Simulation summary

Within GGA-PBE, ordered Sr0.5Ca0.5ZrO3 (P4/mmm) (remark: doubtful: it includes the strain energy of another functional's geometry) is found to have an E_form of -3.4 eV/atom.
ordered InP0.5As0.25Sb0.25 (P-4m2) was studied in PBE+D4, where its cell volume per atom equals 29 Å^3/atom.
Within GGA-PBEsol, Cu1 Ga1 O8 W2 (P2) (biaxially strained by +0.75% in the (100) plane) is found to have a computed bandgap of 0.6 eV.
Within HSE06+D3(BJ), ordered Cd0.5Hg0.5Se0.5Te0.5 (R3m) (P = 1 GPa) is found to have a computed bandgap of 0.3 eV.
Ge1 O10 Zr4 (R-3m) was studied in rigid-ion Morse (force field), where its lowest zone-center optical phonon frequency (negative if imaginary) equals -164.6 1/cm.
Within r2SCAN meta-GGA, Al2 As2 In1 Sb1 (P3m1) is found to have a Debye temperature ΘD from the average sound velocity of 299.8 K.
In3P2Sb (P3m1) was studied in PBE+D4, where its B0 equals 54 GPa.
Within GGA-PBE, Co3 Ga2 Mn3 (R-3m) (remark: doubtful) is found to have an E_form of -0.1 eV/atom.
Within GGA-PBE, CoNiCu2 (Imm2) (+3% uniaxial strain along [001]) is found to have a computed bandgap of 0.0 eV.
A 2D sheet of Nb4 Se4 Si1 was studied in AM05 (remark: doubtful), where its E_vac − EF equals 5.2 eV.
Al2 La1 O6 Y1 (R32) ([11-20] axis strained uniaxially by +1.2%) was studied in r2SCAN meta-GGA, where its a equals 5.320 angstrom, its unit cell dimension c equals 12.90 angstrom, its theoretical density equals 5.905 g/cm³, its average nearest-neighbor distance equals 1.989 angstrom and its average transverse strain equals -0.232 %.
Cd2ZnS2Se (P3m1) was studied in GGA-PBE (remark: without LO-TO splitting), where its highest-frequency Γ mode without LO–TO splitting equals 303 1/cm.
Within GGA-PBE, B1 N2 Sc1 (Cm) (+2% biaxial (001) strain at constant perpendicular cell length) (remark: doubtful) is found to have a hole conductivity effective mass (directional harmonic mean) of 0.919 m_e.
A 2D sheet of Pt1 S4 Sn1 was studied in HSE06@PBE, where its computed direct band gap equals 2.630 eV.
α-GaPO4 (P3121) (+3% shear strain between [1-100] and [0001]) was studied in MACE-MPA-0+D3(BJ) (machine-learned potential), where its strain energy per atom equals 1.400 meV/atom and its shear stress equals 1.156 GPa.
Au1 Br1 I1 K1 (R3m) (P = 1.5 GPa) was studied in MACE-MPA-0 (machine-learned potential), where its cell volume per atom equals 33 Å^3/atom.
Within revTPSS, B1 Bi1 In1 P1 (Pmm2) (remark: doubtful: it includes the strain energy of another functional's geometry) is found to have an E_form of 0.3 eV/atom.
Within Tersoff (force field), SiO2 (Cmcm) (-0.5% biaxial strain in the (100) plane) is found to have a strain energy per atom of 0.327 meV/atom and an average in-plane stress (tensile positive) of -0.538 GPa.
titanium sesquioxide (P-31c) was studied in GGA-PBEsol, where its computed bandgap equals 0.0 eV. When Ti2O3 (corundum) is measured, the band gap is 0.1 eV (approximate, low-temperature semiconducting phase).
C1 Si5 (Cmc21) was studied in SevenNet-l3i5 (machine-learned potential), where its cell volume per atom equals 18 Å^3/atom.
Cd1 Pb5 Se6 (C2/m) was studied in GGA-PBEsol, where its E_form equals -0.5 eV/atom.
Within GGA-PBE, ordered Al0.25Ga0.75N (P3m1) ([11-20] axis strained uniaxially by -1.5%) is found to have a hole conductivity effective mass (directional harmonic mean) of 0.526 m_e.
Within r2SCAN meta-GGA, C15 CaPd2 is found to have a theoretical density of 7.417 g/cm³, an average nearest-neighbor distance of 2.872 angstrom, an a of 7.680 angstrom and a mean distance d_avg of the 6 nearest atoms from the Pd site of 2.715 angstrom. When CaPd2 (Fd-3m) is measured, a = 7.652 Å (C15).
MgSiN2 (R-3m) was studied in PBE+D4, where its E − E(Pna21) equals 244.8 meV/atom.
Within PET-OMAD-S (machine-learned potential), ordered Mg0.4Zn0.6O (R-3m) is found to have a cell volume per atom of 10 Å^3/atom.
SiGe3N4O2 (P1) (+0.8% uniaxial strain along [010]) was studied in GGA-PBE, where its strain energy per atom equals 0.370 meV/atom and its axial stress under uniaxial loading (tensile positive) equals 1.219 GPa.
H1 Sn1 (P42/mmc) was studied in PBE+rVV10L, where its cell volume per atom equals 17 Å^3/atom.
Au1 Pt1 (Fd-3m) was studied in GGA-PBE (remark: doubtful: it includes the strain energy of another functional's geometry), where its E_form equals 0.0 eV/atom.
ordered TiPtGe0.6Si0.4 (R3m) (biaxially strained by +2.4% in the (0001) plane) was studied in GGA-PBEsol, where its cell volume per atom equals 18 Å^3/atom.
alpha-vanadia was studied in BLYP (remark: doubtful: it relaxed to a cell whose proportions differ from the given one's by over 8%), where its cell volume per atom equals 15 Å^3/atom. Experimentally, it has a volume of 12.80 Å³/atom (292 K, diffraction).
HfWTi2Si4 (Pm) was studied in AM05 (remark: doubtful: it includes the strain energy of another functional's geometry), where its E_form equals -0.7 eV/atom.
Within GGA-PBE, ZrTiO4 (Pmn21) (+3% uniaxial strain along [100]) is found to have a cell volume per atom of 19 Å^3/atom.